DFT results

We ran AFQMC on ordered Al0.75In0.25O [Amm2] and found that its cohesion energy is 5.375 eV atom⁻¹.

When CdAl4As4S [R3m] (+0.75% biaxial strain in the (0001) plane) is calculated with PBEsol, the minimum optical phonon frequency ω_min at the Γ point (imaginary modes negative) is 39.16 cm^-1, the average lattice thermal conductivity at 300 K is 16.65 W m-1 K-1, the κ_lat ⊥ c at 300 K is 21.29 W m-1 K-1 and the directionally averaged lattice thermal conductivity at 300 K without isotope scattering is 16.86 W m-1 K-1.

When Ga3AlN2P2 [Cm] (+0.75% uniaxial strain along [010]) is calculated with r²SCAN, the mean atomic volume is 15.3 Å^3/atom.

We ran PBEsol on α-SnS (+1.5% biaxial strain in the (001) plane) and found that its strain energy per atom is 1.653 meV per atom and its mean biaxial stress (tension positive) is 0.757 GPa.

When Sr2Ca2AsS2Cl [Imm2] is calculated with r2SCAN+D3(BJ)-ATM (remark: doubtful), the electron effective mass is 0.42 mₑ.

When CaYSeS [R3m] is calculated with MACE-MPA-0 (machine-learned potential), the mean atomic volume is 23.5 Å^3/atom.

When K3SH [Pm-3m] is calculated with LDA, the bulk modulus B is 24 GPa.

When LuBiO3 [R-3] is calculated with optB88-vdW, the calculated band gap is 2.07 eV.

We ran r2SCAN-L on ZrGaAl [P4/nmm] and found that its N(E) within ~0.2 eV of EF is 0.415 states/eV per atom.

We ran evGW0@r2SCAN on Ge3Si [R3m] (+2% biaxial strain in the (0001) plane, other dimensions held) and found that its calculated direct band gap is 0.752 eV.

We ran GFN1-xTB (tight binding) on Al6P2As3Sb [P-4m2] and found that its mean atomic volume is 22.1 Å^3/atom.

We ran SCAN+rVV10 on VSiW [I4mm] and found that its N(E) within ~0.2 eV of EF is 0.802 states/eV per atom and its avg. Fermi velocity vF is 3.880 10⁵ m/s.

We ran r²SCAN on In3GaNAs3 [P3m1] and found that its minimum optical phonon frequency ω_min at the Γ point (imaginary modes negative) is 36.52 cm^-1.

We ran PBEsol on La4P3Se [I4/mmm] and found that its mean atomic volume is 26.8 Å^3/atom.

We ran r²SCAN on KSrP [F-43m] and found that its mean atomic volume is 33.9 Å^3/atom.

We ran HSEsol+SOC on ordered Mg0.2Cd0.8Te [R3m] (+2.25% uniaxial strain along [1-100], other dimensions held) and found that its calculated band gap is 1.21 eV.

We ran SCAN on ordered BeS0.5Se0.5 [P-4m2] (at 3 GPa) and found that its mean atomic volume is 15.2 Å^3/atom.

We ran GFN1-xTB (tight binding) on InGaAlAs3 [P3m1] (-3% uniaxial strain along [0001]) and found that its mean atomic volume is 23.6 Å^3/atom.

When Cd4MgSe4Te [Imm2] is calculated with PET-OMat-S (machine-learned potential), the minimum optical phonon frequency ω_min at the Γ point (imaginary modes negative) is 31.38 cm^-1.

We ran WC on Au3Ga2 [P-3m1] and found that its N(E) within ~0.2 eV of EF is 0.295 states/eV per atom.

We ran PBEsol on HSE06 bands with spin–orbit coupling on SrMgSe2 [R-3m] and found that its μh in the basal plane at 300 K is 27.67 cm²/(V s), its μh along c at 300 K is 63.61 cm²/(V s), its hole mobility at 300 K averaged over directions in the strained plane is 27.67 cm²/(V s) and its μh,⊥ (⊥ to strained plane, T = 300 K) is 63.61 cm²/(V s).

We ran HSE06 on Ga2Al3P3As2 [Imm2] and found that its calculated band gap is 2.14 eV.

We ran r²SCAN on InAl5N4As2 [R3] and found that its calculated band gap is 1.02 eV.

When SrIr3Ga2 [P6/mmm] is calculated with PET-OMAD-S (machine-learned potential), the c44 is 82.91 GPa, the Poisson's ratio (Hill) is 0.295, the polycrystalline P-wave velocity is 4.567 km s⁻¹, the polycrystalline shear wave velocity is 2.462 km s⁻¹ and the θD from elastic constants is 315.9 K.

We ran HSE06 on Sc2Ru4BCSi2 [Amm2] (on the lattice of Sc2Co4BCSi2) and found that its calculated band gap is 0.00 eV.

When FrRbAg2TeSe [C2/m] is calculated with PET-MAD-S 1.6+D3(BJ) (machine-learned potential), the mean atomic volume is 33.4 Å^3/atom.

When Lu2OSeF2 [R-3m] (+2% biaxial strain in the (11-20) plane) is calculated with r²SCAN, the low-frequency dielectric constant is 16.6.

When Cd3Zn2Se4Te [Imm2] is calculated with HSE06, the formation energy is -0.75 eV atom⁻¹.

We ran PBEsol+D3 on AuSbS2 [Pm] (remark: doubtful) and found that its mh* (harmonic average over directions) is 1.227 mₑ.

We ran PET-OMAD-S (machine-learned potential) on CuGa3P2Se2 [P-4m2] and found that its bulk modulus B is 73 GPa.

We ran PET-OMAD-S (machine-learned potential) on RhCuAl6 [Fm-3m] and found that its isotropic shear modulus μ (Hill approximation) is 29.34 GPa, its VRH-averaged elastic modulus E is 81.68 GPa, its c11 is 183.3 GPa, its c12 is 97.51 GPa, its c44 is 22.64 GPa and its Poisson's ratio (Hill) is 0.392.

In experiments on GaPO4 (P3121), the band gap is 7.1 eV. We ran LDA on GaPO4 [I-4] and found that its calculated band gap is 4.96 eV.